First-principles data

orthorhombic CaSnO₃ (space group Pnma)
functional: vdW-DF-cx
calculated Eg (direct): 2.73 eV

orthorhombic LaInO3 (space group Pnma)
functional: B3LYP
calculated Eg (direct): 4.41 eV

LiSrAlF6 (space group P-31c)
functional: r2SCAN+rVV10
calculated Eg (direct): 8.36 eV
observed: optical gap 10.4 eV (optical absorption edge)

sulvanite-type Cu₃NbSe₄, using the r²SCAN-relaxed structure
functional: B3LYP
calculated Eg (direct): 3.13 eV
observed: smallest direct gap 2.45 eV (powder, optical absorption)